Calculated properties

compound; space group; case; method; remark; result; measured
In4GaNAs4; I-4; -; r²SCANh; -; computed lowest direct band-gap energy E_dir 0.512 eV; -
InTlK2Cl8; I-4, no. 82; -; DFT-HSE06; -; computed lowest direct band-gap energy E_dir 3.975 eV; -
In2ZnSiO6; R-3, no. 148; -; DFT-HSE06; -; computed lowest direct band-gap energy E_dir 3.514 eV; -
lanthanum oxyorthosilicate; I4_1/amd, no. 141; -; evGW@r²SCAN; -; computed lowest direct band-gap energy E_dir 4.968 eV; -
ordered SnS0.6Te0.4; C2/m, no. 12; -; HISS+SOC; doubtful: the gap is so narrow that the bands may be crossed or inverted; computed lowest direct band-gap energy E_dir 0.180 eV; -
ordered Mg0.25Zn0.75Se0.5Te0.5; P3m1, no. 156; P = 8 GPa; DFT-PBEsol; -; computed lowest direct band-gap energy E_dir 0.904 eV; -
ordered SrAgP0.5As0.5; P-6m2, no. 187; P = 1 GPa; r²SCAN0; -; computed lowest direct band-gap energy E_dir 1.639 eV; -
magnesium telluride; P4/nmm, no. 129; -; DD-r²SCANH; -; computed lowest direct band-gap energy E_dir 3.115 eV; MgTe (zincblende, F-43m): band gap 3.4 eV (direct, low temperature)
Al2GaN3; Imm2, no. 44; under uniaxial strain of +1.5% in the [001] direction, other dimensions fixed; DFT-PBEsol; -; computed lowest direct band-gap energy E_dir 3.061 eV; Al2GaN3 (alloy, P63mc): band gap 4.87 eV (film, optical transmittance and reflectance)
pyrochlore-type scandium disilicate; -; under biaxial strain of -1% in the (111) plane; LMBJ; -; computed lowest direct band-gap energy E_dir 5.183 eV; -
Ga4NP2As; I-42m, no. 121; +5.4% [110]/[001] shear strain; DD-r²SCANH; -; computed lowest direct band-gap energy E_dir 1.404 eV; -
Ga2Al4P3Sb3; P-4m2; -; M06-2X; -; computed lowest direct band-gap energy E_dir 3.296 eV; -
TlCdRbCl6; P312, no. 149; lattice fixed to that of CsCdTlCl6; DFT-HSE06; -; computed lowest direct band-gap energy E_dir 3.716 eV; -
stannite Cu2CdSiTe4; I-42m; -; evGW@r²SCAN; -; computed lowest direct band-gap energy E_dir 1.038 eV; -
monoclinic gallia; -; under biaxial strain of -1.5% in the (001) plane; DFT-HSE06; -; computed lowest direct band-gap energy E_dir 4.335 eV; unstrained Ga2O3 (β, monoclinic, C2/m): smallest direct gap 4.76 eV
1T-HfS2; P-3m1; +2.4% uniaxial strain along [1-100]; M05; -; computed lowest direct band-gap energy E_dir 3.626 eV; -
Pd3Na2O4; Immm, no. 71; +2% strain applied along the [001] axis; DD-RSH-CAM; -; computed lowest direct band-gap energy E_dir 2.885 eV; -
Bi3GaAl2Rb3H3; R3, no. 146; +3% strain applied along the [1-100] axis; DFT (LDA); doubtful: the gap is so narrow that the bands may be crossed or inverted; computed lowest direct band-gap energy E_dir 0.110 eV; -
Ga3BP4; Amm2, no. 38; -; SG4; -; computed lowest direct band-gap energy E_dir 0.769 eV; -
sodium peroxide; Immm, no. 71; -; HSE06@PBE; -; computed lowest direct band-gap energy E_dir 4.224 eV; -
MgSrSe2; R-3m, no. 166; under biaxial strain of +1% in the (0001) plane; PBEsol0; -; computed lowest direct band-gap energy E_dir 3.600 eV; -
Al2SbBi; I-42d; -; r²SCANh; -; computed lowest direct band-gap energy E_dir 1.396 eV; -
ordered Cs1.5Rb0.5AuAs; Pm, no. 6; lattice fixed to that of Cs3RbAu2Sb2; DFT-r2SCAN; -; computed lowest direct band-gap energy E_dir 0.823 eV; -
ordered In0.5Ga0.25Al0.25N; P3m1, no. 156; -; DFT-PBEsol; -; computed lowest direct band-gap energy E_dir 0.455 eV; -
Al2Ga3InAs6; Pmm2, no. 25; lattice fixed to that of InGa3Al2P6; DD-r²SCANH; -; computed lowest direct band-gap energy E_dir 1.826 eV; -
brookite (titania); -; +2.25% [100]/[001] shear strain; DFT (LDA); -; computed lowest direct band-gap energy E_dir 2.280 eV; unstrained TiO2 (brookite, Pbca): band gap 3.2 eV (approximate)
ordered Sn0.5Ge0.5Se2; C2/m, no. 12; -; BEEF-vdW; -; computed lowest direct band-gap energy E_dir 0.368 eV; -
ordered MgS0.5Te0.5; P3m1, no. 156; P = 4 GPa; LDA (VWN); -; computed lowest direct band-gap energy E_dir 1.484 eV; -
ordered Cd0.4Zn0.6O; I-4m2, no. 119; -; DFT-HSE06; -; computed lowest direct band-gap energy E_dir 1.593 eV; Cd0.4Zn0.6O (alloy, wurtzite, P63mc): optical gap 2.95 eV (direct, electrodeposited polycrystalline film, optical transmission)
CdCu2SiS4; Pmn2_1, no. 31; under uniaxial strain of +1.5% in the [010] direction, other dimensions fixed; HLE17; -; computed lowest direct band-gap energy E_dir 1.964 eV; unstrained CdCu2SiS4 (orthorhombic, Pmn21): band gap 2.45 eV
InSc3Sr2O8; Cm, no. 8; under biaxial strain of +1.5% in the (100) plane; DFT-HSE06; -; "computed lowest direct band-gap energy E_dir 4.795 eV; E_strain 4.855 meV/atom; mean in-plane normal stress in the tension-positive convention 3.990 GPa"; -
rock-salt sodium bromide; -; -; DFT-HSE06; -; computed lowest direct band-gap energy E_dir 5.341 eV; band gap 7.7 eV (single crystal)